DFT results

formula & symmetry & case & theory & result & observed \\
\hline
Ti$_3$Cu$_2$La$_2$SrBa$_2$O$_{15}$ & Pc & - & r2SCAN+U & weight fraction released as O$_2$ in the first step 1.4 % & - \\
scandium borate (ScBO$_3$) & C2/c & (30$\bar{1}$) slab & r2SCAN & specific surface energy 0.82 J/m2 & - \\
Na$_2$Ba$_4$C$_{12}$H$_7$ & P$\bar{3}$m1 & - & r2SCAN & bulk elastic modulus 81 GPa & - \\
Heusler InMnNi$_2$ & - & - & r2SCAN & atomic volume 13.7 Å³/atom & volume 14.01 Å³/atom (diffraction) \\
Sc$_4$Ca$_3$O$_9$ & R3 & - & r2SCAN & rigidity modulus 67 GPa; Young's modulus 174 GPa & - \\
tantalum ditelluride (TaTe$_2$) & P$\bar{3}$ & NSP calculation & r2SCAN+rVV10 & ΔE$_f$ -0.40 eV/atom & - \\
RaBaWO5 & Pnma & - & r2SCAN & ΔE$_f$ -2.90 eV/atom & - \\
Pr7CoNi28Ru6 & P-6, hexagonal & - & r2SCAN & atomic volume 14.6 Å³/atom & - \\